formula  symmetry  case  method  calculated band gap [eV]  measured
tetragonal AgInSe2  P-4m2  keeping the AgGaSe2 lattice  HISS  1.40  unstrained AgInSe2 (I-42d): band gap = 1.2 eV (polycrystal, 295 K, optical transmittance)
hexagonal Ti5Nb  P-62m  -  optB88-vdW  0.00  -
trigonal YScInN3  P3m1  -  DFT (PBEsol)  1.11  -
Rb2NaAlCl6  Fm-3m  -  evGW0@r2SCAN  7.74  -
orthorhombic Hf6TeSe3  Amm2  (001)-plane biaxial strain: +0.5%  optB88-vdW  0.00  -
orthorhombic TiSi3C4  Amm2  -  DD-r2SCANH  2.37  -
monoclinic Ga4SnO8  C2/m  -  HSE06 hybrid DFT  4.04  -
orthorhombic CsH2I  Pmmn  -  r2SCAN meta-GGA  4.89  -